Simulation summary

tetragonal WSi2 [I4/mmm] / MACE-MPA-0 (machine-learned potential) / volume per atom: 13.5 Å³ per atom [measured: volume 13.48 Å³/atom (diffraction)]
In3GaSe4 [Pm], sheet, 2 layers / HSE06 (remark: doubtful) / EA: 4.14 eV
pyrite-type zinc diselenide, As$_{Se}$, 1 out of 16 / PW91 (remark: doubtful: it includes the strain energy of another functional's geometry) / substitution energy E$_{sub}$: 0.86 eV
Hf2CN [R-3m], (11-20) surface, 8.0 Å film / PBE / work function: 2.90 eV
Co$_2$Ge$_2$Ni [#156] / PW91 / computed E$_{gap}$: 0.00 eV
Ti4Al2CN [P-3m1] / PBEsol / ΔE$_f$: -1.04 eV/atom
InScNBi [P3m1], (11-20) surface, 5.3 Å film / PW91 (remark: doubtful: it includes the strain energy of another functional's geometry) / surface energy: -0.14 J/m²
rock salt zirconium nitride / WC / DOS near E$_F$ (about ±0.4 eV): 0.327 states/eV per atom
Hf [P6/mmm] / revPBE / DOS near E$_F$ (about ±0.2 eV): 0.756 states/eV per atom / mean Fermi speed: 3.766 10⁵ m/s
RbKBrI [P4/mmm], neutral I vacancy, 32-atom cell, from the pure elements / MACE-MPA-0 (machine-learned potential) / defect formation enthalpy ΔH$_f$: 3.05 eV
Al$_2$NiRu [#123], (110) slab, t$_{film}$ = 4.2 Å / PBE (remark: doubtful: it includes the strain energy of another functional's geometry) / surface energy: 2.04 J/m²
NTiW [#156], Mn$_{W}$, 1 out of 9 / PBEsol / DOS near E$_F$ (about ±0.4 eV): 0.467 states/eV per atom / spin polarization around the Fermi energy: 3.05 % / total spin magnetic moment of the cell: 1.607 Bohr magnetons / maximum local spin moment: 1.708 Bohr magnetons
In$_2$Pt$_3$ [#194] / PBE / DOS near E$_F$ (about ±0.4 eV): 0.205 states/eV per atom
ordered KTa$_{0.5}$Nb$_{0.5}$O$_3$ [#160] / HSE06@PBE / computed E$_{gap}$: 3.96 eV [measured: KTa0.5Nb0.5O3 (alloy): band gap 3.6 eV]
magnesium metagermanate [#12] / PBE / lattice parameter a: 12.11 angstrom / lattice parameter b: 3.031 angstrom / unit-cell edge length c: 6.182 angstrom / crystallographic density D$_x$: 4.412 g/cm3 / ⟨d$_{NN}$⟩: 1.876 angstrom / conventional unit cell angle β: 106.0 ° [measured: MgGeO3 (ilmenite, R-3): density 4.97 g/cm³]
CoIr [#166], (11$\bar{2}$0) slab, t$_{film}$ = 8.0 Å / WC (remark: not the ground state; doubtful: it includes the strain energy of another functional's geometry) / surface energy: 2.94 J/m²